Relaxed structures from a DFT study of B on Ta's site in SrBi2Ta2O9 (Cmc21)

They can include metastable forms and reference structures, such as a clean host or a free molecule. Learned potentials proposed many of the starting structures, and made any amorphous part.

A periodic cell (BBi16O72Sr8Ta15, charge +4), relaxed in HSE06 with forces of up to 0.19 eV/Å left:
112
Lattice="0 0 -11.1166 0 11.1055 -5.5583 12.5713 -2.7764 0" pbc="T T T"
O 10.469 8.348 -15.488
O 1.665 8.37 -15.469
O 6.346 8.245 -15.023
O 8.628 4.345 -14.119
O 0.098 6.708 -14.112
O 3.944 7.731 -14.099
Ta 10.469 4.117 -14.031
Sr 12.378 6.787 -14.032
Ta 2.065 7.07 -14.04
Bi 5.08 4.028 -13.598
Bi 7.626 6.651 -13.392
Bi 5.237 9.36 -13.448
O 10.635 2.686 -12.712
O 1.784 2.788 -12.657
O 10.826 5.473 -12.666
O 2.269 5.568 -12.74
O 1.634 8.303 -12.656
O 10.548 8.26 -12.735
O 6.208 2.622 -12.363
O 6.327 5.338 -12.336
O 6.392 8.14 -12.285
O 3.94 9.574 -11.829
O 8.67 1.074 -11.328
O 3.948 3.684 -11.252
Ta 2.151 4.317 -11.284
O 8.641 6.59 -11.344
Ta 2.042 9.798 -11.344
O 0.038 9.944 -11.293
Ta 10.482 1.348 -11.237
Sr 0.109 1.431 -11.158
Sr 12.559 4.185 -11.223
O 0.174 4.355 -11.217
Ta 10.47 6.952 -11.233
Bi 4.901 1.709 -10.94
Bi 7.357 -1.321 -10.662
Bi 7.467 4.212 -10.656
Bi 5.023 7.019 -10.505
O 2.278 5.745 -9.993
O 10.907 -0.013 -9.875
O 10.569 2.803 -9.934
O 10.872 5.585 -9.893
O 10.474 8.37 -9.936
O 1.922 8.483 -9.943
O 2.019 0.043 -9.781
O 6.185 2.718 -9.596
O 1.74 3.016 -9.621
O 6.252 5.565 -9.517
O 6.282 8.422 -9.504
O 5.843 -0.332 -9.323
B 1.441 0.471 -8.568
O 0.156 0.976 -8.613
O 0.107 6.819 -8.623
Ta 10.43 -1.388 -8.481
O 8.636 -1.086 -8.488
Sr 12.507 1.505 -8.49
O 2.47 2.593 -8.476
Ta 10.479 4.209 -8.483
O 8.637 4.494 -8.532
Ta 2.104 7.038 -8.462
O 4.023 7.339 -8.496
Sr 0.019 9.756 -8.489
Bi 7.493 1.166 -7.8
Bi 5.064 4.051 -7.832
Bi 7.606 6.749 -7.825
Bi 4.968 9.512 -7.812
O 1.899 -0.019 -7.373
O 1.704 2.954 -7.336
O 10.635 2.769 -7.173
O 10.529 8.285 -7.187
O 10.95 -0.048 -7.142
O 10.9 5.537 -7.133
O 2.132 5.65 -7.137
O 1.724 8.409 -7.122
O 6.294 2.652 -6.767
O 6.283 -0.225 -6.719
O 6.261 5.48 -6.728
O 6.309 8.252 -6.646
O 8.687 1.127 -5.924
O 3.961 3.834 -5.866
O 8.65 6.598 -5.855
Sr 0.118 1.42 -5.821
O 0.104 4.371 -5.775
O 3.901 9.373 -5.792
Ta 10.544 1.359 -5.725
Sr 12.563 4.178 -5.729
Ta 2.146 4.272 -5.669
Ta 10.51 6.946 -5.706
O 12.56 7.178 -5.73
Ta 2.068 9.76 -5.667
Bi 7.534 4.226 -5.105
Bi 5.05 7.021 -5.141
Bi 7.547 -1.317 -5.037
Bi 4.989 1.449 -5.024
O 2.172 0.129 -4.499
O 10.881 0.02 -4.363
O 10.583 2.768 -4.384
O 1.792 2.861 -4.362
O 2.291 5.671 -4.375
O 10.812 5.52 -4.347
O 6.308 0.078 -3.953
O 6.269 2.848 -3.984
O 6.238 5.536 -3.972
O 8.677 -1.002 -2.96
O 0.052 1.192 -3.04
O 3.967 1.687 -3.021
Ta 10.533 -1.36 -2.908
Ta 2.082 1.454 -2.913
Sr 0.019 4.167 -2.921
Bi 7.555 1.137 -2.325
O 2.077 0.034 -1.554
O 10.948 -0.026 -1.528
O 6.26 -0.086 -1.109

A periodic cell (BBi16O72Sr8Ta15, charge +3, net moment 1 μB), relaxed in HSE06 with forces of up to 0.37 eV/Å left:
112
Lattice="0 0 -11.1166 0 11.1055 -5.5583 12.5713 -2.7764 0" pbc="T T T"
O 10.504 8.382 -15.53
O 1.737 8.414 -15.41
O 6.295 8.442 -15.099
O 8.675 4.467 -14.192
Ta 10.522 4.179 -14.052
O 0.047 6.757 -14.081
Sr 12.554 7.003 -14.071
O 3.948 7.283 -14.113
Ta 2.088 7.026 -13.961
Bi 5.034 4.057 -13.458
Bi 7.514 6.811 -13.442
Bi 4.999 9.548 -13.423
O 10.641 8.309 -12.777
O 1.694 2.748 -12.658
O 10.556 2.749 -12.737
O 10.898 5.534 -12.684
O 1.759 8.44 -12.687
O 2.065 5.569 -12.632
O 6.272 2.655 -12.348
O 6.302 5.443 -12.323
O 6.274 8.235 -12.318
Sr 12.359 -1.399 -11.502
O 3.922 3.821 -11.422
O 8.686 6.675 -11.378
O 3.915 9.441 -11.389
O 0.14 10.031 -11.42
O 8.608 1.128 -11.342
Ta 10.439 1.396 -11.264
Ta 2.082 4.131 -11.251
Sr 12.552 4.087 -11.25
O 0.022 4.311 -11.28
Ta 10.506 6.933 -11.295
Ta 2.066 9.63 -11.088
Bi 5.11 1.523 -10.898
Bi 7.485 -1.226 -10.681
Bi 7.501 4.288 -10.623
Bi 5.026 7.076 -10.643
O 1.986 0.197 -9.965
O 10.539 2.852 -9.981
O 10.546 8.386 -9.991
O 10.816 0.021 -9.918
O 1.777 2.59 -9.895
O 2.089 5.479 -9.851
O 10.956 5.613 -9.918
O 1.71 8.335 -9.844
O 6.256 0.14 -9.577
O 6.204 2.858 -9.562
O 6.268 8.435 -9.558
B 1.375 1.335 -9.471
O 6.268 5.652 -9.518
O 0.184 1.205 -8.79
O 8.673 4.501 -8.612
O 3.921 7.294 -8.597
Ta 10.426 -1.359 -8.52
O 8.621 -1.107 -8.542
Sr 0.061 4.103 -8.506
Ta 10.511 4.184 -8.495
O 0.061 6.706 -8.522
Ta 2.085 6.878 -8.385
Sr 12.541 6.983 -8.416
Bi 7.453 1.283 -7.937
Bi 7.533 6.84 -7.891
Bi 4.998 9.55 -7.894
Bi 5.042 4.14 -7.831
O 10.924 -0.042 -7.158
O 2.477 0.469 -7.222
O 2.863 1.694 -7.191
O 10.561 2.739 -7.2
O 10.489 8.305 -7.197
O 2.171 5.466 -7.126
O 10.876 5.531 -7.125
O 1.741 8.285 -7.055
O 1.833 2.567 -6.981
O 6.254 -0.08 -6.783
O 6.218 2.674 -6.815
O 6.266 5.502 -6.779
O 6.288 8.278 -6.765
O 0.132 4.309 -5.851
O 8.673 1.093 -5.828
Ta 10.488 1.378 -5.751
O 3.961 3.864 -5.768
O 8.632 6.602 -5.821
O 12.566 7.171 -5.784
O 3.917 9.471 -5.784
Sr 12.562 4.155 -5.678
Ta 10.473 6.93 -5.712
Ta 2.065 9.736 -5.688
Sr 12.541 -1.381 -5.64
Ta 2.128 4.233 -5.543
Bi 7.481 -1.242 -5.167
Bi 5.052 1.572 -5.051
Bi 7.568 4.347 -5.076
Bi 5.029 7.124 -5.071
O 10.867 0.035 -4.37
O 2.102 0.097 -4.427
O 10.619 2.808 -4.419
O 1.745 2.837 -4.272
O 2.116 5.647 -4.32
O 10.878 5.59 -4.347
O 6.291 0.107 -3.982
O 6.337 2.879 -3.958
O 6.292 5.673 -3.991
O 8.601 -1.061 -3.055
O 12.565 -1.58 -2.974
Ta 10.436 -1.363 -2.984
O 3.95 1.725 -2.962
Ta 2.1 1.414 -2.888
Sr 12.533 1.41 -2.89
Bi 7.548 1.218 -2.405
O 2.06 -0.065 -1.645
O 10.774 0.014 -1.608
O 6.237 -0.03 -1.201

A periodic cell (BBi16O72Sr8Ta15, charge +4), relaxed in DD-RSH-CAM with forces of up to 0.23 eV/Å left:
112
Lattice="0 0 -11.1166 0 11.1055 -5.5583 12.5713 -2.7764 0" pbc="T T T"
O 10.512 8.338 -15.496
O 6.322 8.233 -15.009
O 8.656 4.351 -14.153
O 0.089 6.723 -14.123
Ta 2.045 7.08 -14.053
O 3.931 7.727 -14.118
Ta 10.491 4.116 -14.043
Sr 12.368 6.789 -14.046
Bi 5.106 4.038 -13.586
Bi 5.231 9.335 -13.415
Bi 7.632 6.645 -13.343
O 10.648 2.694 -12.72
O 1.773 2.797 -12.675
O 10.83 5.477 -12.684
O 2.229 5.584 -12.733
O 1.629 8.309 -12.68
O 10.583 8.27 -12.738
O 6.156 2.576 -12.388
O 6.372 5.298 -12.34
O 6.35 8.093 -12.283
O 3.912 9.592 -11.863
O 8.669 6.617 -11.358
O 8.708 1.066 -11.332
O 3.921 3.694 -11.266
Ta 2.128 4.335 -11.293
Ta 2.026 9.796 -11.349
O 0.037 9.924 -11.304
Sr 0.118 1.432 -11.164
Ta 10.509 1.351 -11.245
Sr 12.558 4.198 -11.235
O 0.172 4.356 -11.235
Ta 10.493 6.966 -11.241
Bi 4.881 1.783 -10.916
Bi 7.345 -1.34 -10.593
Bi 7.498 4.236 -10.591
Bi 5.035 7.021 -10.462
O 2.244 5.739 -9.987
O 1.911 8.476 -9.968
O 10.934 -0.013 -9.889
O 10.601 2.802 -9.943
O 10.875 5.586 -9.91
O 10.51 8.367 -9.938
O 1.972 0.02 -9.779
O 6.177 2.78 -9.621
O 1.731 3.03 -9.625
O 6.291 5.604 -9.511
O 6.255 8.441 -9.494
O 5.835 -0.376 -9.272
B 1.411 0.455 -8.574
O 0.147 0.989 -8.624
O 8.666 4.486 -8.562
O 0.1 6.841 -8.634
Ta 10.466 -1.388 -8.498
O 8.676 -1.106 -8.524
Sr 12.506 1.517 -8.503
O 2.444 2.619 -8.487
Ta 10.503 4.211 -8.495
Ta 2.089 7.039 -8.471
O 3.996 7.349 -8.499
Sr 0.014 9.76 -8.508
Bi 5.077 4.037 -7.771
Bi 7.597 6.753 -7.764
Bi 7.488 1.13 -7.748
Bi 4.96 9.492 -7.748
O 1.851 -0.021 -7.381
O 1.692 2.986 -7.365
O 10.957 -0.043 -7.155
O 10.66 2.779 -7.179
O 10.557 8.294 -7.188
O 10.899 5.545 -7.148
O 2.093 5.675 -7.133
O 1.714 8.424 -7.144
O 6.262 2.598 -6.765
O 6.32 -0.278 -6.687
O 6.296 5.442 -6.716
O 6.277 8.213 -6.621
O 8.712 1.133 -5.945
O 3.933 3.853 -5.885
Sr 0.124 1.421 -5.84
O 0.099 4.364 -5.791
O 8.671 6.608 -5.849
O 3.872 9.36 -5.799
Ta 10.565 1.362 -5.737
Sr 12.555 4.179 -5.744
Ta 2.124 4.28 -5.677
Ta 10.527 6.95 -5.719
O 12.563 7.16 -5.749
Ta 2.041 9.759 -5.685
Bi 7.551 4.231 -5.054
Bi 5.04 7.011 -5.07
Bi 7.544 -1.32 -4.976
Bi 5.009 1.439 -4.979
O 2.14 0.117 -4.506
O 10.889 0.023 -4.376
O 10.608 2.765 -4.394
O 1.777 2.859 -4.383
O 10.828 5.52 -4.364
O 2.25 5.657 -4.37
O 1.659 8.358 -4.369
O 6.244 2.879 -3.988
O 6.26 5.538 -3.961
O 6.344 0.105 -3.937
O 0.052 1.202 -3.052
O 8.706 -1.007 -2.966
O 3.936 1.69 -3.045
Ta 10.557 -1.357 -2.914
Ta 2.067 1.462 -2.92
Sr 0.019 4.179 -2.935
Bi 7.555 1.102 -2.255
O 2.06 0.048 -1.551
O 10.966 -0.019 -1.544
O 6.29 -0.134 -1.082

A periodic cell (BBi16O72Sr8Ta15, charge +3, net moment 1 μB), relaxed in DD-RSH-CAM with forces of up to 0.36 eV/Å left:
112
Lattice="0 0 -11.1166 0 11.1055 -5.5583 12.5713 -2.7764 0" pbc="T T T"
O 10.541 8.363 -15.534
O 1.719 8.414 -15.421
O 6.249 8.506 -15.098
O 8.705 4.466 -14.2
Ta 10.543 4.176 -14.06
O 0.05 6.767 -14.092
Sr 12.552 7.001 -14.081
O 3.921 7.294 -14.134
Ta 2.069 7.029 -13.97
Bi 5.037 4.055 -13.413
Bi 7.517 6.807 -13.386
Bi 5.009 9.538 -13.377
O 10.678 8.315 -12.782
O 10.594 2.757 -12.736
O 10.911 5.537 -12.7
O 1.748 8.425 -12.686
O 2.048 5.567 -12.638
O 6.235 2.617 -12.356
O 6.339 5.404 -12.325
O 6.239 8.196 -12.319
Sr 12.36 -1.405 -11.522
O 8.643 1.121 -11.379
O 3.9 3.801 -11.441
O 8.72 6.678 -11.401
O 3.89 9.431 -11.392
O 0.137 10.016 -11.43
Ta 10.462 1.392 -11.277
Ta 2.065 4.13 -11.269
Sr 12.546 4.079 -11.258
O 0.028 4.303 -11.297
Ta 10.537 6.931 -11.306
Ta 2.052 9.607 -11.08
Bi 5.133 1.566 -10.853
Bi 7.484 -1.202 -10.638
Bi 7.512 4.323 -10.579
Bi 5.025 7.099 -10.581
O 1.943 0.182 -9.987
O 10.569 2.832 -9.978
O 10.573 8.376 -9.993
O 10.832 0.012 -9.94
O 1.757 2.57 -9.936
O 2.069 5.455 -9.851
O 10.964 5.603 -9.935
O 1.691 8.312 -9.855
O 6.318 0.204 -9.581
O 6.186 2.927 -9.576
O 6.23 8.487 -9.552
B 1.354 1.329 -9.501
O 6.31 5.706 -9.516
O 0.18 1.213 -8.819
O 8.665 -1.115 -8.568
O 8.704 4.499 -8.623
O 3.895 7.297 -8.606
Ta 10.46 -1.363 -8.536
Sr 0.066 4.088 -8.519
Ta 10.53 4.176 -8.503
O 0.063 6.699 -8.532
Ta 2.068 6.868 -8.388
Sr 12.536 6.979 -8.428
Bi 7.472 1.261 -7.883
Bi 5.053 4.123 -7.786
Bi 7.534 6.836 -7.833
Bi 4.994 9.55 -7.832
O 10.942 -0.041 -7.177
O 2.343 0.53 -7.158
O 10.586 2.746 -7.195
O 10.508 8.31 -7.203
O 2.783 1.715 -7.138
O 2.149 5.483 -7.112
O 10.888 5.529 -7.142
O 1.721 8.285 -7.075
O 1.791 2.615 -6.984
O 6.302 -0.128 -6.79
O 6.181 2.624 -6.827
O 6.301 5.464 -6.776
O 6.262 8.251 -6.758
O 0.127 4.309 -5.857
O 8.71 1.088 -5.844
Ta 10.516 1.377 -5.759
O 3.93 3.844 -5.789
O 8.657 6.596 -5.835
O 12.559 7.153 -5.81
O 3.885 9.454 -5.807
Sr 12.538 -1.391 -5.654
Sr 12.559 4.154 -5.691
Ta 10.494 6.922 -5.722
Ta 2.042 9.729 -5.707
Ta 2.108 4.231 -5.543
Bi 7.481 -1.226 -5.109
Bi 5.043 1.599 -5.008
Bi 7.573 4.371 -5.021
Bi 5.031 7.144 -5.019
O 10.885 0.025 -4.385
O 2.071 0.061 -4.41
O 10.648 2.794 -4.414
O 10.89 5.579 -4.363
O 1.729 2.823 -4.289
O 2.087 5.633 -4.309
O 6.326 0.157 -3.983
O 6.296 2.931 -3.961
O 6.328 5.725 -3.986
O 8.63 -1.044 -3.068
O 12.563 -1.58 -2.986
Ta 10.458 -1.365 -2.995
O 3.919 1.731 -2.993
Ta 2.08 1.413 -2.898
Sr 12.534 1.408 -2.902
Bi 7.543 1.202 -2.363
O 2.036 -0.056 -1.642
O 10.798 0.013 -1.624
O 1.682 2.748 -1.563
O 6.256 -0.053 -1.187
